orthorhombic RuTaO4 [Cmmm]
functional: MACE-MPA-0 (machine-learned potential)
isotropic shear modulus μ (Hill approximation): 62.00 GPa
Hill Young's modulus E_H: 168.6 GPa
ν_H: 0.359
longitudinal sound speed in the polycrystalline material: 5.854 km s⁻¹
isotropic aggregate V_S: 2.743 km s⁻¹
elastic Debye temperature θ_D: 405.9 K

trigonal HfSiC2 [P3m1]
functional: PET-MAD-S 1.6 (machine-learned potential)
isotropic shear modulus μ (Hill approximation): 74.64 GPa
Hill Young's modulus E_H: 195.1 GPa
C11: 303.3 GPa
C12: 95.74 GPa
C13: 89.14 GPa
C33: 367.7 GPa

ordered Cd0.5Hg0.5I2, two-dimensional crystal
functional: HSE06
calculated band-gap energy: 2.2 eV

In8WSSe6 [P3m1], +2.25% shear strain between [1-100] and [11-20]
functional: r2SCAN
average DOS within approximately ±0.4 eV of the Fermi level: 0.230 states/eV per atom

hexagonal HfN [P-6m2]
functional: WC
average DOS within approximately ±0.2 eV of the Fermi level: 0.754 states/eV per atom
Fermi-surface average of v_F: 3.485 10⁵ m/s
isotropic shear modulus μ (Hill approximation): 145.0 GPa
Hill Young's modulus E_H: 366.0 GPa
C11: 474.9 GPa
C12: 158.1 GPa
measured: HfN (rock salt, Fm-3m): shear modulus = 174 GPa, Young's modulus = 498 GPa (orientation average from single-crystal elastic constants)

FeReS4 [P2/m]
functional: PBE
average DOS within approximately ±0.2 eV of the Fermi level: 0.315 states/eV per atom

Mg2LaTe3F [P-6m2], +2.4% biaxial strain in the (0001) plane
functional: PBEsol
E(ε) − E(0): 11.03 meV atom⁻¹
average in-plane stress (tensile positive): 2.915 GPa

orthorhombic Sc2CrFeB4 [Pmmn]
functional: PBE
volume per atom: 11 Å³/atom

pyrophanite (MnTiO3)
functional: rev-vdW-DF2+U
maximum spin magnetic moment on a single atom: 4.591 Bohr magnetons
measured: ordered moment = 4.529 μB (for Mn, 5 K, neutron powder diffraction)

monoclinic PbSnBr2I2 [Pm], +2.4% biaxial strain in the (001) plane
functional: rev-vdW-DF2
distance from Sn to its farthest first-shell neighbor: 3.324 Å
ε_⊥ (normal to the (001) plane): -2.686 %

cubic Cu2NiSn [F-43m]
functional: MACE-MPA-0 (machine-learned potential)
remark: without LO-TO splitting
maximum zone-center phonon frequency (no LO-TO splitting): 191 cm^-1

hexagonal Mn3Ir [P6_3/mmc], +1.6% biaxial strain in the (10-10) plane
functional: PBE
volume per atom: 12 Å³/atom

cubic RuCuAl [F-43m], -1.5% biaxial strain in the (111) plane
functional: RPBE
remark: doubtful
average in-plane stress (tensile positive): -1.461 GPa

monoclinic NaAgO2 [C2/m], +4.5% shear strain between [010] and [100]
functional: vdW-DF-C09
E(ε) − E(0): 1.863 meV atom⁻¹
shear stress σ_s: 1.027 GPa

InAl4Sb5 [R3m], at 3 GPa
functional: r2SCAN
calculated band-gap energy: 1.1 eV

trigonal MoSi3C4 [P3m1]
functional: MS2
average DOS within approximately ±0.2 eV of the Fermi level: 0.213 states/eV per atom

monoclinic BiSe [P2_1/c]
functional: r²SCAN+D3(BJ)
average DOS within approximately ±0.2 eV of the Fermi level: 0.334 states/eV per atom

orthorhombic Mo5Ag2 [Fmmm], -1.5% biaxial strain in the (001) plane
functional: PBEsol
average DOS within approximately ±0.2 eV of the Fermi level: 0.677 states/eV per atom
E(ε) − E(0): 10.56 meV atom⁻¹
average in-plane stress (tensile positive): -7.162 GPa

rhombohedral KBe2BO3F2 [R-3c], -1.2% uniaxial strain along [0001]
functional: PET-OMat-S (machine-learned potential)
volume per atom: 12 Å³/atom
measured: unstrained KBe2BO3F2 (R-3c): volume = 11.77 Å³/atom (298 K, diffraction)

orthorhombic ordered Zn0.5Mg0.5BrI [Pmm2]
functional: MACE-MPA-0+D3(BJ) (machine-learned potential)
ΔH_f: -1.2 eV atom⁻¹

trigonal Ge7C [P3m1]
functional: GFN1-xTB (tight binding)
average DOS within approximately ±0.2 eV of the Fermi level: 0.147 states/eV per atom

monoclinic Ni3Sn2Sb2 [C2/m]
functional: optB88-vdW
average DOS within approximately ±0.2 eV of the Fermi level: 0.427 states/eV per atom

orthorhombic MoFeGe [Pnma]
functional: PBE
volume per atom: 14 Å³/atom

monoclinic SnPbSiO6 [P2]
functional: LDA
volume per atom: 19 Å³/atom